Computed values

AgO(100) surface in Fm-3m / r2SCAN / work function: 4.94 eV
NbTaCsS4 in Cmm2 / r2SCAN / density: 5.12 g/cm3 / formation energy with respect to competing phases: -14 meV atom⁻¹ / cohesive energy: 5.28 eV per atom / N(E_F): 0.34 per eV per atom
Ga3V2Ti3 in P6_3/mcm / r2SCAN / E_form: -0.45 eV per atom
Re2MgSr4O12 in P-1 / r2SCAN / volume per atom: 13.2 A^3/atom
BaLu2O4 in Fd-3m / LDA / density: 8.19 g/cm3
Si: the Si(001) surface with 1 Cl, 3 Ge and 2 Si added, structure b0c25b / PBEsol / net change in energy since the start: -1.05 eV
D022 Ga3Hf / r2SCAN / volume per atom: 16.8 A^3/atom [measured: volume 17.01 Å³/atom (diffraction)]
SrPt2Sb2 in P4/nmm, (112) surface / r2SCAN / γ_surf: 0.64 J m-2